DFT results

Compound  Symmetry  System  Method  Remark  Result  experiment
monoclinic Cr₂Hf₂C₃  C2/m, No. 12  -  DFT-HSE06  -  calculated band gap 0.00 eV  -
triclinic Sr₂HgPBi  P1̄, No. 2  Sn_Bi center, substituted fraction x = 1/6  DFT-HSE06  -  substitution energy 0.75 eV  -
orthorhombic Pb₅S₃SeTe  Imm2, No. 44  (100) facet, 4.3 Å thick film  DFT (LDA)  -  calculated band gap 0.94 eV  -
rhombohedral Sc₄AgZn₂Al  R3̄m, No. 166  -  optB88-vdW  -  density of states within about 0.4 eV of the Fermi level 0.855 states/eV per atom  -
trigonal In₆N₄PAs  P3m1, No. 156  C_N center (site 3 of 4), substituted fraction x = 1/12  DFT-r2SCAN  doubtful  net spin moment of the cell 0.126 μB; largest spin moment on one atom 0.046 μB  -
orthorhombic Ta₃Mo  Immm, No. 71  neutral v_Ta center (site 1 of 2), 36-atom supercell  SOGGA  -  density of states within about 0.4 eV of the Fermi level 1.033 states/eV per atom  -
monoclinic InGa₂BAs₄  Cm, No. 8  (010) facet, 5.9 Å thick film  DFT-r2SCAN  -  surface energy 0.60 J/m²  -
CrPt12Pd3  P4/mmm  -  SCAN+rVV10  -  density of states within about 0.4 eV of the Fermi level 1.279 states/eV per atom; spin polarisation near the Fermi level 17.11 %; largest spin moment on one atom 3.034 μB  -
rhombohedral Zr₈Ga₄B₃C  R3̄m, No. 166  -  HISS  -  density of states within about 0.4 eV of the Fermi level 0.387 states/eV per atom  -
In2Al3As5  Cm  (010) surface, 6.2 Å film  DFT-r2SCAN  -  ionization potential 5.45 eV  -
rhombohedral NbMoCo₄  R3̄m, No. 166  neutral v_Co center (site 1 of 3), 36-site supercell, all Δμ = 0 relative to the elemental phases  SevenNet-l3i5 (machine-learned potential)  -  formation energy 1.17 eV  -
Sc10Sn3Sb3  P-62m  neutral Sn vacancy, 32-atom cell  DFT-r2SCAN  -  density of states within about 0.4 eV of the Fermi level 0.872 states/eV per atom  -
rhombohedral Zn₂STe  R3m, No. 160  As_S center (site 1 of 2), substituted fraction x = 1/8  DFT-PBEsol  -  substitution energy 1.64 eV  -
wolframite-type ScTaO₄  P2/c, No. 13  Re_Sc center, substituted fraction x = 1/4  DFT-r2SCAN  -  net spin moment of the cell 2 μB  -
tetragonal TaPt  P4/nmm, No. 129  Ni_Pt center, substituted fraction x = 1/16  DFT-HSE06  doubtful: it includes the strain energy of another functional's geometry  substitution energy 1.06 eV  -
monoclinic GaAl₅As₄Sb₂  P2, No. 3  -  DFT-PBEsol  -  formation energy -0.30 eV per atom  -
Nb8Ru  I4/mmm  (101) surface, 9.2 Å film  r²SCAN+SOC  -  work function 3.66 eV  -
monoclinic Zr₄BN₂  P2₁/m, No. 11  P_N center, substituted fraction x = 1/8  DFT-r2SCAN  -  substitution energy 2.09 eV  -
hexagonal Sc₃As₂Te  P6₃/mmc, No. 194  P_Te center, substituted fraction x = 1/8  r²SCAN+SOC  -  density of states within about 0.4 eV of the Fermi level 0.286 states/eV per atom  -
W3Ag2  C2/m  -  DFT-r2SCAN  -  density of states within about 0.2 eV of the Fermi level 0.591 states/eV per atom  -
tetragonal CaRuBN  P4/nmm, No. 129  -  vdW-DF3-opt1  -  density of states within about 0.4 eV of the Fermi level 0.520 states/eV per atom  -
orthorhombic SrScAgSSe₂  Cmcm, No. 63  (110) facet, 7.7 Å thick film  DFT-PBEsol  -  electron affinity 3.33 eV  -
orthorhombic LaFeSi₂  Cmcm, No. 63  (001) facet, 6.0 Å thick film  HSE12s  -  net magnetic moment 0.61 μB per atom  -
rhombohedral YNi₄ZnSn₂  R3̄m, No. 166  -  HISS  -  density of states within about 0.2 eV of the Fermi level 0.393 states/eV per atom  -
trigonal InB₃N₄  P3m1, No. 156  -  DFT-HSE06  -  calculated band gap 1.11 eV  -
rhombohedral Sc₂In₂Al₃N₇  R3̄m, No. 166  -  DFT-HSE06  -  calculated widest gap near the Fermi level 2.542 eV; calculated gap between filled and empty levels 2.542 eV  -
orthorhombic TiCo₂Al  Imm2, No. 44  -  PET-OMat-S (machine-learned potential)  without LO-TO splitting  highest zone-center phonon frequency 382 cm⁻¹  -
double perovskite Ba₂DySbO₆  -  -  DFT-PBEsol  -  lattice constant a 8.411 Å  a = 8.425 Å (neutron powder diffraction)
trigonal Al₃GaS₄F₄  P3m1, No. 156  -  PET-MAD-S 1.6+D3(BJ) (machine-learned potential)  -  shear modulus (Hill average) 22.26 GPa; Young's modulus (Hill average) 55.90 GPa; elastic constant C11 102.7 GPa; elastic constant C12 35.77 GPa; elastic constant C13 17.97 GPa; elastic constant C33 39.38 GPa  -
hexagonal Au₅Cu  P6̄2m, No. 189  (101̄0) facet, 17.0 Å thick film  DFT-HSE06  -  work function 4.90 eV  -
tetragonal V₆Cr₃MoAl₂  I4mm, No. 107  -  r²SCAN-L  -  density of states within about 0.4 eV of the Fermi level 0.875 states/eV per atom  -
Ni6InSn  P-6m2  neutral B interstitial, 24-atom cell, from the pure elements  mBEEF  doubtful: it includes the strain energy of another functional's geometry  formation energy -0.51 eV  -